crystal & symmetry & case & theory & result & measured \\
\hline
KLiSn4Cl10 & I422 & pressure: 4.5 GPa & HSE06@PBE & theoretical band gap 3.56 eV & - \\
C11H17NO3 & P1 & - & rVV10 & volume 8.3 Å³/atom & volume = 8.79 Å³/atom (150 K, diffraction) \\